DFT-r2SCAN gives calcite-type zinc carbonate a volume of 9.3 Å³ per atom. Measurements on it find a volume of 9.39 Å³/atom (diffraction).
DFT-HSE06 predicts that tetragonal AuKC2 (P4/mmm) has a volume of 24.4 Å³ per atom.
DFT-PBEsol predicts that tetragonal V4Nb2ZrHfGe4 (I4mm) has a lowest optical phonon at the zone centre (negative if imaginary) of 94.60 cm⁻¹.
DFT-PBEsol predicts that BaGeAs2O8 (C2/m) (-0.5% biaxial strain in the (001) plane) (remark: without LO-TO splitting) has a top optical phonon of 899 cm⁻¹.
DFT-PBEsol predicts that monoclinic Sn5S3Se2 (C2/m) has a shear modulus (Hill average) of 32.23 GPa, a Young's modulus (Hill average) of 81.72 GPa, a Poisson's ratio (Hill average) of 0.268, a longitudinal speed of sound in a polycrystal of 4.221 km/s, a transverse speed of sound in a polycrystal of 2.377 km/s and an elastic Debye temperature of 270.5 K.
HSEsol gives rhombohedral AuAg3S2 (R-3m) a calculated band gap of 2.64 eV.
DFT-PBEsol predicts that monoclinic AgBTe2 (C2/m) has a volume of 23.6 Å³ per atom.
DFT-HSE06 gives monoclinic Mg2CaPAs (Cm) a calculated band gap of 2.01 eV.
AM05 gives tetragonal CoVZrSi2 (I-4m2) a net moment of 0.40 μB per atom.
OFR2 predicts that cubic SnInSb (F-43m) has an energy of formation of 0.21 eV per atom.
r²SCAN+D3(BJ)-ATM gives rhombohedral LuLiC2O6 (R-3) a volume of 10.3 Å³ per atom.
DFT-PBEsol predicts that triclinic B6AsP3Sb2 (P1) has a mean electron mass of 0.29 electron masses.
DFT-HSE06 gives PtGe4S2Se3 (R3m) a density of states within about 0.2 eV of the Fermi level of 0.281 states/eV per atom.
PET-OMAD-S (machine-learned potential) predicts that BaMg2SbBi (P3m1) has a lowest optical phonon at the zone centre (negative if imaginary) of 59.09 cm⁻¹, a mean lattice thermal conductivity at 300 K of 3.181 W/(m K), a lattice thermal conductivity across the c axis at 300 K of 3.306 W/(m K), a lattice thermal conductivity along the c axis at 300 K of 2.932 W/(m K) and a mean lattice thermal conductivity at 300 K with a single isotope of each element of 3.211 W/(m K).
DFT-r2SCAN predicts that rhombohedral AgLi4I5 (R3m) has a density of 3.817 g/cm³, a mean distance to the nearest neighbour of 2.782 Å, a lattice constant a of 4.565 Å, a lattice constant c of 55.70 Å and a mean distance from the I site to its 4 nearest neighbours of 2.792 Å.
DFT-PBEsol predicts that orthorhombic Ni2Nb (Cmcm) has a lowest optical phonon at the zone centre (negative if imaginary) of 64.28 cm⁻¹, an electron-phonon coupling constant λ of 0.386 and an electrons' mean free path at 300 K of 6.087 nm.